DFT results

Compound & Symmetry & Case & experiment & Functional & Remark & Result \\
\hline
MnLa3Sb & #99 & - & - & MACE-MPA-0 (machine-learned potential) & - & G_VRH 14.89 GPa; Young's modulus E in the Hill approximation 39.17 GPa; stiffness matrix element C11 39.45 GPa; stiffness matrix element C12 27.06 GPa; stiffness matrix element C13 35.98 GPa; stiffness matrix element C33 61.82 GPa \\
CdI2-type vanadium ditelluride & - & +6.75% shear strain between [1-100] and [11-20] & - & DFT-LDA & - & net magnetization 0.26 μB/atom \\
NiCdC2O6 & #148 & +1% biaxial strain in the (0001) plane & - & DFT (PBEsol) & - & calculated band gap Eg 1.58 eV \\
GaAgCl3Br & #1 & -1% uniaxial strain along [100] & - & PET-OMAD-S (machine-learned potential) & without LO-TO splitting & highest phonon wavenumber at q = 0 (without LO–TO splitting) 351 1/cm \\
MgRbH2F & #123 & +2.25% uniaxial strain along [110], other dimensions held & - & PBEsol+D4 & - & static εr 8.8 \\
PdRaF6 & #166 & - & - & DFT (PBEsol) & - & wavenumber of the lowest-lying optical phonon at the Brillouin zone centre (negative if imaginary) -34.71 1/cm \\
Ga3InPSb3 & #156 & - & - & PET-OMAD-S (machine-learned potential) & - & atomic volume 27.7 A^3/atom \\
Fe3InSn2 & P6/mmm & - & - & hybrid DFT (HSE06) & not the ground state & net magnetization 1.35 μB/atom \\
wurtzite beryllium sulfide & - & at 4.5 GPa & - & DFT (r2SCAN) & - & atomic volume 13.9 A^3/atom \\
Hf2CrIn & P4/mmm & +1.6% uniaxial strain along [100] & - & HSE03+SOC & - & near-Fermi-level density of states (DOS, window half-width ≈ 0.2 eV) 0.407 states/eV per atom; average band velocity magnitude at EF 4.038 10⁵ m/s; ΔE vs. the undeformed cell 2.498 meV/atom; σ (uniaxial, tension positive) 2.539 GPa \\
AgP2 & P21/c & +1% biaxial strain in the (100) plane & unstrained AgP2 (P21/c): volume = 18.76 Å³/atom (diffraction) & DFT (PBEsol) & - & atomic volume 18.5 A^3/atom \\
PtRu2Y3 & #123 & on the lattice of Y3Ru2Ni & - & DFT (PBEsol) & doubtful & ab-plane unscreened plasma frequency 4.309 eV \\